Calculated properties

At the r2SCAN+D3(BJ) level, SbScSe2Te [R3m] shows a cell volume per atom of 27.1 Å3/atom.

At the r²SCAN level, Hf2 Nb1 Se6 [Immm] (remark: doubtful: it includes the strain energy of another functional's geometry) shows a ΔEf of -0.86 eV atom⁻¹.

At the r²SCAN level, As3 Mg6 P1 [R-3m] shows a calculated Eg (direct) of 1.224 eV.

According to PBE, Ca1 O6 Sr1 Ti1 Zr1 [F-43m] has a cell volume per atom of 13.1 Å3/atom.

At the PBEsol level, Al1 N2 Sc1 [R-3m] shows a calculated bandgap of 0.68 eV.

According to PET-OMat-S (machine-learned potential), Mo2 N5 W3 [P-6m2] has a lowest q = 0 optical phonon frequency ν_opt (minus sign if imaginary) of 50.27 cm⁻¹.

According to PET-OMat-S (machine-learned potential), Co3 Fe1 S8 [R-3] (-2% isotropic strain within the (0001) plane) has a cell volume per atom of 13.3 Å3/atom.

According to optB86b-vdW, Se2 Ta1 Te2 W1 [P-6m2] (uniaxial [1-100] strain of +1.6%, laterally clamped) has an average DOS within approximately ±0.2 eV of the Fermi level of 0.553 states/eV per atom, an E(ε) − E(0) of 2.724 meV per atom and a uniaxial normal stress (compression negative) of 2.258 GPa.

In experiments on Mo2 Se3 Te1 (alloy, P63/mmc), the optical gap is 1.42 eV (1 layer, photoluminescence peak). At the HSE06@PBE level, Mo2 Se3 Te1 [P3m1] (-0.75% isotropic strain within the (0001) plane) shows a calculated bandgap of 1.02 eV.

At the r²SCAN level, Hf1 O3 Sn1 [R-3] shows a calculated Eg (direct) of 3.574 eV.

At the SevenNet-l3i5 (machine-learned potential) level, As2 Nb1 [I4/mmm] (remark: doubtful: it relaxed to a cell whose proportions differ from the given one's by over 8%) shows a ΔEf of -0.42 eV atom⁻¹.

At the LDA level, Ga1 In1 Se3 [Cm] shows a directionally averaged hole effective mass (harmonic mean) of 0.648 m_e.

According to GFN1-xTB (tight binding), PtNi3Si4 [Cmc21] (-0.8% uniaxial strain along [010]) (remark: doubtful: it relaxed to a cell whose proportions differ from the given one's by over 8%) has an E(ε) − E(0) of 0.053 meV per atom and a uniaxial normal stress (compression negative) of -0.490 GPa.

According to MACE-MPA-0 (machine-learned potential), Au3 Mn2 Ni3 [P-4m2] has a shear modulus (VRH average) of 52.38 GPa, an isotropic Young's modulus in the Voigt–Reuss–Hill (VRH) scheme of 140.5 GPa, a C11 of 183.3 GPa, a C12 of 140.7 GPa, a C13 of 120.4 GPa and a C33 of 200.8 GPa.

When unstrained Al1 Cu1 (C2/m) is measured, the volume is 14.03 Å³/atom (diffraction). At the PBEsol level, Al1 Cu1 [P4/mmm] (-2% isotropic strain within the (110) plane) shows a cell volume per atom of 12.7 Å3/atom.

At the r²SCAN level, In2Ga2AlAs5 [Cm] (+1.5% uniaxial strain along [001], other dimensions held) shows an E(ε) − E(0) of 1.738 meV per atom and a uniaxial normal stress (compression negative) of 1.515 GPa.

At the GFN1-xTB (tight binding) level, Ag4 Br5 Na1 [C2/m] (+0.8% isotropic strain within the (001) plane) (remark: doubtful) shows a directionally averaged hole effective mass (harmonic mean) of 1.064 m_e.

At the GFN1-xTB (tight binding) level, Nb1 S4 W1 [P-3m1] (-2.25% isotropic strain within the (0001) plane) shows an average DOS within approximately ±0.4 eV of the Fermi level of 0.503 states/eV per atom.

According to GLLB-SC, SiPCl [P1] (remark: doubtful) has an electron band mass of 1.00 m_e.

At the PBEsol level, Ir1 Pt3 Si4 [Cm] (uniaxial [001] strain of -1.5%, laterally clamped) shows an average DOS within approximately ±0.4 eV of the Fermi level of 0.214 states/eV per atom, an E(ε) − E(0) of 3.595 meV per atom and a uniaxial normal stress (compression negative) of -5.279 GPa.

According to PET-OMat-S (machine-learned potential), Cd2Zn2S3Se [P3m1] has a ΔEf of -0.67 eV atom⁻¹.

At the PBE level, N5 Nb1 V4 [R-3m] shows an average DOS within approximately ±0.2 eV of the Fermi level of 0.756 states/eV per atom.

According to PBE, Cu6 Ge2 Ni7 [Fd-3m] has a ΔEf of -0.04 eV atom⁻¹.

At the SCAN level, In [Im-3m] shows an average DOS within approximately ±0.2 eV of the Fermi level of 0.439 states/eV per atom and an average vF of 15.95 10⁵ m/s.

At the PBEsol level, Cr1 Eu1 Hf1 K1 O6 [F-43m] shows a cell volume per atom of 12.0 Å3/atom.

According to PBE, I1 Li1 O6 Pb2 [Fm-3m] has a mass density of 8.091 g/cm3, an average nearest-neighbour interatomic distance of 2.121 Å, a length of lattice vector a of 8.087 Å and an average Li-site bond length (6 nearest neighbors) of 2.135 Å.

According to SevenNet-0 (machine-learned potential), Al1 Au1 [R-3m] (remark: without LO-TO splitting) has an ω_max(Γ) of 240 cm⁻¹.

According to PBEsol, Sc2InGaO6 [R3] (-0.75% biaxial strain in the (0001) plane) has a calculated Eg (direct) of 3.890 eV.

At the PBE level, Co3 Ge1 Mg2 O6 [P3m1] (cell parameters taken from Mg2CdCo3O6) shows an average DOS within approximately ±0.4 eV of the Fermi level of 0.671 states/eV per atom, a spin polarisation in the vicinity of the Fermi level of -90.14 % and a highest spin moment of any atom of 2.590 Bohr magnetons.

At the SevenNet-l3i5 (machine-learned potential) level, Fe2 Ta1 W1 [Fm-3m] shows a lowest q = 0 optical phonon frequency ν_opt (minus sign if imaginary) of 36.10 cm⁻¹.

According to PBEsol, NiAs-type MnSe [P6_3/mmc] (under biaxial strain of +3% in the (0001) plane, other dimensions fixed) has a net magnetization of 0.00 μB/atom.

Experimentally, unstrained MnB2 (P6/mmm) has an ordered moment of 2.6 μB (powder, for Mn, neutron diffraction). At the LDA level, MnB2 [P6/mmm] (+2.25% biaxial strain in the (0001) plane) shows an average DOS within approximately ±0.4 eV of the Fermi level of 0.301 states/eV per atom and a highest spin moment of any atom of 2.005 Bohr magnetons.